DFT results

Ni₃SiTa₂ in P6₃/mmc by DFT-PBEsol => magnetic moment 0.00 μB/atom
Cu₅KO₁₃V₃ in P1̄ by r2SCANh => Eg (r2SCANh) 2.41 eV, difference between the direct and fundamental band gaps (r2SCANh) 0.03 eV
In₄SSe₃ in Cm, temperature: 300, mass of: S, mass: 79.0 by Boltzmann equation in r2SCAN+rVV10, with S's mass set to 79 => wave-like tunneling fraction of the lattice thermal conductivity at 300 K from the Boltzmann transport equation in r2SCAN with the mass of one element altered 1.00 %, four-phonon contribution to the total scattering rate of heat-carrying phonons at 300 K with one element's mass modified (BTE, r2SCAN) 17.0 %, mean free path above which phonons carry half of the heat at 300 K (Boltzmann transport equation, r²SCAN, altered mass for one element) 81.2 nm, κL along a at 300 K (BTE, r2SCAN, one element's mass modified) 1.72 W/m·K, b-axis lattice thermal conductivity at 300 K (BTE, r2SCAN) with the atomic mass of one element changed 11.37 W/m·K, κph ∥ c (300 K, phonon BTE, DFT-r2SCAN, modified mass for one element) 10.37 W/m·K
As₂Se₅Te in Cmcm by r2SCAN+D4 => magnetic moment 0.00 μB/atom
BaCu2SiS4 in I222 by hybrid DFT (HSE06) => highest zone-centre vibrational wavenumber from HSE06, excluding the LO shift 514 cm^-1, HSE06 Raman efficiency of the most intense line between 150 and 450 cm⁻¹ 437.6 10⁻⁹ per cm and steradian, total Raman dS/dΩ (HSE06, non-LO modes, 150–450 cm⁻¹) 861.6 10⁻⁹ per cm and steradian, area of the dominant Raman band in the 150–450 cm⁻¹ window normalised to the whole-spectrum area, from the HSE06 hybrid functional 39 %, wavenumber of the most intense Raman band in the 150–450 cm⁻¹ region at the HSE06 level 388 cm^-1
CdZn4Te5 in I-4m2 by r2SCAN+rVV10 => theoretical density 5.73 g/cc, decomposition energy ΔEd (compound minus competing phases) 7 meV atom⁻¹, cohesive energy 2.58 eV/atom
InS in I4/mmm, (211) surface by DFT (r2SCAN) => valence band maximum below the vacuum level 5.23 eV
Al₄FeRh₃ in P4/mmm by DFT (r2SCAN) => volume per atom 12.9 Å³ per atom
MgHg3Se4 in P-43m, (210) surface by r2SCAN+rVV10 => surface energy γ 0.37 J m-2
ScCu3Ga2 in P63/mmc by DFT (r2SCAN) => magnetic moment 0.00 μB/atom
(301) HfN₄Zr₂ surface in Pnma by DFT (r2SCAN) (remark: may be polar) => surface energy γ 1.83 J m-2
GeN₂Sc₃ in P6₃/mmc by hybrid DFT (HSE06) => calculated band gap 0.00 eV
HoIn₃ in Pm3̄m by DFT (r2SCAN) => volume per atom 24.2 Å³ per atom [measured: volume 23.91 Å³/atom (diffraction)]
(110) MgO₄Te surface in P2/c by DFT (r2SCAN) => surface energy γ 1.23 J m-2
Ga₄In₂O₉ in P3̄c1 by hybrid DFT (HSE06) => calculated band gap 3.71 eV
(100) CrNiTe₄ surface in C2/m by DFT (r2SCAN) => E_vac − EF 5.05 eV
AsHgSbSn₃ in P2₁/m by r2SCAN+rVV10 => theoretical density 7.90 g/cc, decomposition energy ΔEd (compound minus competing phases) 69 meV atom⁻¹, cohesive energy 2.80 eV/atom, density of states at the Fermi level 0.40 per eV per atom
Bi2OSe2 in P4/nmm by r2SCAN+rVV10 => calculated band gap 0.96 eV
defect chalcopyrite CdIn₂Te₄ in I4̄ by HSEsol => magnetic moment 0.00 μB/atom
(112̄0) GeMn₂ surface in P6₃/mmc by DFT (r2SCAN) => surface energy γ 1.09 J m-2
(211) As₄Ga₂MgPb surface in I4̄2m by r2SCAN+rVV10 => surface energy γ 0.81 J m-2
SSeZn₂ in P4̄m2 by r2SCAN with independent particles and HSE06's gap, at long wavelengths => independent-particle birefringence Δn in the long-wavelength limit 0.003, static refractive index in the independent-particle approximation 2.37
Be₂MgTe₃ in Cc, temperature: 300, mass of: Be, mass: 65.4 by Boltzmann equation in r2SCAN+rVV10, with Be's mass set to 65.4 => wave-like tunneling fraction of the lattice thermal conductivity at 300 K from the Boltzmann transport equation in r2SCAN with the mass of one element altered 1.14 %, four-phonon contribution to the total scattering rate of heat-carrying phonons at 300 K with one element's mass modified (BTE, r2SCAN) 8.7 %, mean free path above which phonons carry half of the heat at 300 K (Boltzmann transport equation, r²SCAN, altered mass for one element) 118.2 nm, κL along a at 300 K (BTE, r2SCAN, one element's mass modified) 10.45 W/m·K, b-axis lattice thermal conductivity at 300 K (BTE, r2SCAN) with the atomic mass of one element changed 9.94 W/m·K, κph ∥ c (300 K, phonon BTE, DFT-r2SCAN, modified mass for one element) 10.45 W/m·K
(101̄1) Pd₂Y₃ surface in R3̄ by r2SCAN+rVV10 => surface energy γ 1.21 J m-2